Task: estimate the PBEsol result for Fe substituting for Ta in TaCr2 [Fd-3m] (1 in 8).
Answer: DOS within ~0.4 eV of EF 0.990 states/eV per atom, spin polarisation near the Fermi level -4.90 %, total spin moment per cell 4.195 μ_B and highest spin moment of any atom 2.628 μ_B

Q: What does EAM (force field) give for Ni?
A: The isotropic shear modulus μ (Hill approximation) is 85.31 GPa, the polycrystalline Young's modulus (Hill) is 221.1 GPa, the elastic modulus C11 is 244.2 GPa, the elastic modulus C12 is 148.8 GPa, the elastic modulus C44 is 125.9 GPa and the VRH Poisson's ratio is 0.296.
In the lab, Ni (Fm-3m) shows a shear modulus of 80 GPa, a Young's modulus of 210 GPa (298 K), a C11 of 246.5 GPa (fcc), a C12 of 150 GPa (10 MHz pulse-echo), a C44 of 124.7 GPa (single crystal, 293 K, adiabatic) and a Poisson's ratio of 0.31 (fcc, 298 K).

Task: estimate the HSE06+BSE result for a sheet of HgPF6Br [P1] (1 layer).
Answer: Eb (lowest direct exciton) 2.223 eV and energy of the lowest optically active exciton 1.786 eV

Task: estimate the PBEsol result for the (110) surface plane of HgBaKSb [F-43m] (5.8 Å thick).
Answer: IP 2.9 eV

Q: What does WC give for Zn-site Li (LiZn) in ordered Mg2.5Zn0.5Ga [P63/mmc] (site fraction 1/6)?
A: The DOS within ~0.4 eV of EF is 0.282 states/eV per atom.

Task: estimate the r²SCAN result for the (100) surface of Ba2NiB2O6 [C2/m] (12.3 Å film).
Answer: EA 2.0 eV

Task: estimate the r²SCAN result for Mg2ZnCd2HgTe6 [Cm].
Answer: formation energy per atom -0.7 eV per atom

Q: What does r²SCAN give for Ge11Si [Pm]?
A: The calculated largest eigenvalue gap in the neighborhood of the Fermi level is 0.459 eV and the calculated HOMO-LUMO gap is 0.459 eV.

Q: What does HSE12s give for the (010) surface of Sr3Pd2Sn3 [C2/m] (9.3 Å film)?
A: The DOS within ~0.2 eV of EF is 0.558 states/eV per atom.

Task: estimate the PBEsol result for the (110) surface plane of MoNb4 [I4/m] (5.1 Å thick).
Answer: surface energy per unit area 2.8 J/m²

Task: estimate the r²SCAN result for a slab model of the (100) surface of NiTiSi2 (film thickness ~11 Å, plane indexed on the ordered lattice, Ta replacing the outermost Ti atoms).
Answer: vacuum work function 4.7 eV

Q: What does r²SCAN give for In6Pt [P4/mmm]?
A: The a is 4.553 Å and the c is 8.274 Å.

Task: estimate the HSE06 result for the (100) surface of KCuO2 [Cmcm] (8.9 Å film).
Answer: EA 2.4 eV

Q: What does HISS+SOC give for MoIr [P4/mmm]?
A: The calculated band gap is 0.0 eV.
As measured, MoIr (Pmma) has a band gap of 0 eV (a metal, no gap).

Task: estimate the r2SCAN+D3(BJ) result for a freestanding sheet of NiPSe3 [R-3] (2-layer-thick film) (remark: not the ground state).
Answer: EA 4.7 eV

Q: What does r²SCAN give for PdAg2Co3Sb6 [R-3]?
A: The DOS within ~0.4 eV of EF is 0.606 states/eV per atom and the ΔE_mix vs. P-3m1 CoPdSb2 and P-3m1 CoAgSb2 is 8.856 meV/atom.

Q: What does r²SCAN give for the (11-20) surface of Pt2PdGe4 [R-3m] (9.9 Å film)?
A: The surface energy per unit area is 1.0 J/m².

Task: estimate the r²SCAN result for a slab model of the (001) surface of Ag3Au4La2 (film thickness ~7 Å, plane indexed on the ordered lattice, Zn replacing the outermost Au atoms).
Answer: calculated band gap 0.0 eV

Q: What does HSE06 give for Zr2N2O [I4/mmm]?
A: The a is 3.998 Å, the c is 11.02 Å, the mass density is 4.271 g/cm^3, the mean distance to the closest neighbouring atom is 2.034 Å and the shortest interatomic distance is 1.955 Å.

Task: estimate the PBEsol result for the (10-10) surface of Pb2Sn4S3Se3 [P-3m1] (10.8 Å film).
Answer: IP 4.7 eV

Task: estimate the PBEsol result for Mo-site Mn (MnMo) in Mo3RbS3 [P63/m] (x_Mn = 8.33%) (remark: doubtful).
Answer: total spin moment per cell 0.353 μ_B and highest spin moment of any atom 0.810 μ_B

Task: estimate the HSE06+D3(BJ) result for ordered Sn0.5Ge0.5SSe [P3m1].
Answer: calculated largest eigenvalue gap in the neighborhood of the Fermi level 0.752 eV and calculated HOMO-LUMO gap 0.752 eV

Q: What does v2-sregTM give for ordered Fe5Sn0.5Si0.5 [C2/m]?
A: The magnetic moment per atom is 1.8 μ_B/atom.

Q: What does r²SCAN give for Y-site Lu (LuY) in Cu2Y2Mg [P4/mbm] (x_Lu = 6.25%)?
A: The DOS within ~0.4 eV of EF is 0.845 states/eV per atom.

Task: estimate the LDA result for Co-site Ni (NiCo) in CoIrZrMg [F-43m] (site fraction 1/8) (remark: doubtful: it includes the strain energy of another functional's geometry).
Answer: ΔE_sub 0.2 eV

Task: estimate the WC result for the (100) surface plane of RuMnBaP2 [I-4m2] (5.8 Å thick).
Answer: magnetic moment per atom 0.5 μ_B/atom

Q: What does r²SCAN give for the (101) surface plane of Ag5Au [P4/mmm] (11.2 Å thick)?
A: The vacuum work function is 4.2 eV.

Q: What does r²SCAN give for a neutral interstitial N atom (N(i)) in Ba2S [P4/nmm] (24-atom supercell)?
A: The DOS within ~0.4 eV of EF is 0.689 states/eV per atom.

Q: What does r²SCAN give for CuZn7Au3 [Cm]?
A: The mass density is 11.51 g/cm^3, the mean distance to the closest neighbouring atom is 2.675 Å, the a is 8.804 Å, the cell parameter along the b axis is 3.832 Å, the c is 9.788 Å and the cell angle beta (conventional cell) is 103.6 degrees.

Task: estimate the HSE06 result for Mg4RhNi [I422].
Answer: DOS within ~0.4 eV of EF 0.325 states/eV per atom

Task: estimate the HSE12 result for O-site Si (SiO) (next to 1 Mg and 2 Mo) in wolframite-type MoMgO4 (site fraction 1/16).
Answer: calculated largest eigenvalue gap in the neighborhood of the Fermi level 1.946 eV, calculated HOMO-LUMO gap 1.946 eV, total spin moment per cell 0.000 μ_B and highest spin moment of any atom 0.931 μ_B
Experiment gives undoped MoMgO4 (C2/m) a band gap of 4.97 eV (single crystal, optical absorption edge).

Q: What does HSE06 give for the (100) surface plane of MnRbCs2O4 [Imm2] (15.7 Å thick)?
A: The surface energy per unit area is 0.3 J/m².